Computed values

At the DFT-PBEsol level, Ir3Ge [I4/mcm] shows an electronic DOS in a window of about ±0.2 eV centered on the Fermi energy of 0.575 states/eV per atom, a Voigt–Reuss–Hill shear modulus of 124.4 GPa, a polycrystalline Young's modulus (Hill) of 329.8 GPa, an elastic tensor component C$_{11}$ of 492.0 GPa, an elastic tensor component C$_{12}$ of 212.1 GPa and an elastic tensor component C$_{13}$ of 229.9 GPa. At the DFT (r2SCAN) level, BaBi$_2$Al$_2$O$_7$ [R32, #155] ((0001) plane strained biaxially by +0.75%) shows an E$_{strain}$ of 0.886 meV per atom and an average in-plane normal stress (+ tensile, − compressive) of 1.064 GPa. At the DFT-PBEsol level, AsPO$_4$ [Cmcm, #63] (remark: doubtful: two programs disagree under PBEsol) shows a lowest optical phonon frequency at Γ (imaginary shown as negative) of -33.81 cm^-1. According to DFT-PBEsol, TlGaPAs [R3m, #160] has a lowest optical phonon frequency at Γ (imaginary shown as negative) of 28.12 cm^-1. According to AM05, CaPd$_3$B [P4mm, #99] has a cell volume per atom of 15.2 Å³/atom. According to DFT-PBEsol, BaCdF$_4$ [Cmc2$_1$, #36] (at the lattice parameters of BaMgF$_4$) has a calculated direct band gap of 4.399 eV. According to v2-sregTM, Hf$_3$NbCN$_3$ [P3m1, #156] has an electronic DOS in a window of about ±0.2 eV centered on the Fermi energy of 0.230 states/eV per atom. At the hybrid DFT (HSE06) level, ordered ZrSn$_{0.5}$Ge$_{0.5}$O$_4$ [Cmmm, #65] shows a calculated direct band gap of 3.466 eV. According to DFT (r2SCAN), CaPtAl [P4/nmm, #129] has a phonon resistivity ρ$_{ph}$ perpendicular to c at room temperature of 11.32 uOhm cm, a ρ$_c$ (phonon-limited, 300 K) of 57.44 uOhm cm, a total EPC strength λ of 0.371 and an electron mean free path λ (300 K) of 8.242 nm. At the DFT-PBEsol level, ordered Na$_{0.5}$Li$_{0.5}$KS [C2, #5] shows an orientationally averaged effective hole mass (harmonic average) of 0.933 mₑ. At the DFT-PBEsol level, CsIn$_4$I$_5$ [I4/m, #87] shows a formation energy per atom of -0.76 eV atom⁻¹. At the DFT (r2SCAN) level, In6As5N [P31m] (+0.5% biaxial strain in the (10-10) plane) shows an E$_{strain}$ of 0.439 meV per atom and an average in-plane normal stress (+ tensile, − compressive) of 0.574 GPa. At the MACE-MPA-0 (machine-learned potential) level, Al$_4$Ge [I4/m, #87] (remark: without LO-TO splitting) shows an ω$_{max}$(Γ) of 236 cm^-1. According to evGW0@PBEsol, ZrTiO4 [C2] (+3% biaxial strain in the (001) plane, other dimensions held) has a calculated direct band gap of 5.789 eV. Experimentally, unstrained ZrTiO4 (alloy, Pbcn) has a band gap of 3.65 eV (diffuse reflectance at room temperature). At the rMGGAC level, KHI$_2$ [P6$_3$/mmc, #194] shows a calculated band gap of 5.03 eV. At the DFT (LDA) level, Sn$_3$BiSbSe$_6$ [P312, #149] shows an electronic DOS in a window of about ±0.4 eV centered on the Fermi energy of 0.177 states/eV per atom, a Voigt–Reuss–Hill shear modulus of 20.53 GPa, a polycrystalline Young's modulus (Hill) of 53.35 GPa, a highest Γ-point phonon frequency of the simulation cell of 169.0 cm^-1, a Hill-averaged Poisson ratio of 0.299 and a polycrystalline longitudinal elastic wave velocity v$_l$ of 3.360 km/s. According to HISS, ordered Mg$_{0.5}$Zn$_{0.25}$Cd$_{0.25}$Se [Cm, #8] ((010) plane strained biaxially by +3%) has a calculated direct band gap of 2.653 eV. According to r2SCAN+D3(BJ)-ATM, CrB-type YSi [Cmcm] (-1.6% uniaxial strain along [100]) has a cell volume per atom of 21.3 Å³/atom. At the DFT-PBEsol level, Cs3AuCl2 [I4/mmm] shows a cell volume per atom of 42.0 Å³/atom. At the PET-OMAD-S (machine-learned potential) level, PbCd$_4$Se$_5$ [I-4, #82] shows an elastic tensor component C$_{11}$ of 54.16 GPa, an elastic tensor component C$_{12}$ of 43.49 GPa, an elastic tensor component C$_{13}$ of 43.86 GPa, an elastic tensor component C$_{33}$ of 56.11 GPa and an elastic tensor component C$_{44}$ of 0.23 GPa. At the PBEsol+DMFT level, Na2NiO2 [R-3m] shows a max. long-lived d moment (PM state) of 1.783 μB, an instantaneous d-shell moment (maximum over sites) of 1.850 μB and a quasiparticle mass enhancement 1/Z of 2.785. At the PBE0 level, Ba2MnTeO6 [Fm-3m] (+1.5% biaxial strain in the (001) plane, other dimensions held) (remark: not the ground state) shows a calculated band gap of 2.98 eV. At the DFT (r2SCAN) level, AuAlI$_4$ [I-4, #82] shows a conduction-band effective mass of 0.37 mₑ. According to rev-vdW-DF2, ordered Al$_{0.5}$Ga$_{0.5}$SbO$_4$ [P2, #3] ((001) plane strained biaxially by +1%) has a calculated direct band gap of 1.746 eV. At the hybrid DFT (HSE06) level, Zr$_2$GaSb$_3$ [P-4m2, #115] (+2.4% shear, axes [100] and [001]) shows a calculated band gap of 0.00 eV. At the PET-OMat-S (machine-learned potential) level, LaYRuPd [F-43m, #216] shows a formation energy per atom of -0.49 eV atom⁻¹. According to DFT-PBEsol, Cu$_2$ZnSiSe$_2$Te$_2$ [Fmm2, #42] (uniaxial [001] strain of +2%) has a cell volume per atom of 23.4 Å³/atom. According to DFT (r2SCAN), NaLiBe2As2 [P-3m1] has a bulk modulus of 49 GPa. According to DFT (r2SCAN), LaPtAl$_3$ [I4mm, #107] has a ρλ along the c-axis of 16.47 10⁻¹⁶ Ω m². According to B1WC, NaTlCu$_2$Te$_2$ [P-3m1, #164] has a calculated direct band gap of 1.603 eV. According to MGGAC, Mg4HfGeO8 [F-43m] has a calculated band gap of 4.49 eV. According to MN15-L, MgPb$_2$SnSe$_4$ [C2/m, #12] has a calculated direct band gap of 0.771 eV.